First-principles data

compound & space group & expt. & theory & calculated smallest direct gap [eV] \\
\hline
SbGa3Se6 & P21/m & - & evGW@r2SCAN & 1.818 \\
low cristobalite (silicon dioxide) & - & SiO2 (P42/mnm): optical gap 8.75 eV (single crystal, 290 K, optical absorption threshold) & r2SCANh & 7.117 \\